Ba₈Sn₃GeP₈ (P1) / SCAN / theoretical minimum direct band gap 0.653 eV
MgAl₂SnO₆ (P3̄m1) / HSE06+D3 / volume 11.2 A^3/atom
ZnS (P3m1) / PBEsol / volume 19.2 A^3/atom; vs measured: ZnS (4-layer polytype, P63mc): volume = 19.81 Å³/atom (diffraction)
NbZn₂Tl (P4/mmm) / PBEsol+DMFT / theoretical E_gap 0.00 eV
Ti₃Co₅ (Cmmm), +1% strain along [001], no Poisson relaxation / PBEsol / magnetic moment per atom 0.08 μB/atom
β-trigermanium tetranitride (P6₃/m) / PBEsol / m_e* 0.24 m₀
KCd₂InS₄ (I4̄2m) / r²SCAN (remark: doubtful: it relaxed to a cell whose proportions differ from the given one's by over 8%) / θ_D from elastic constants 170.1 K
CaAuZn₂Ge (I4mm) / OFR2 / average DOS within approximately ±0.2 eV of the Fermi level 0.320 states/eV per atom
C26H10N4O4 (P-1) / rVV10 / formation energy per atom -0.03 eV atom⁻¹
Pt₂SeS (P4/mmm) / TPSS (remark: doubtful: it includes the strain energy of another functional's geometry) / formation energy per atom 0.14 eV atom⁻¹
Sr₂Bi₂O₂Se₃ (C2/m), -3% (001) biaxial strain / HSE06 / theoretical E_gap 1.57 eV
AgZn2GaO4 (Ama2) / SevenNet-0 (machine-learned potential) / polycrystalline shear wave velocity 2.197 km s⁻¹ / θ_D from elastic constants 312.1 K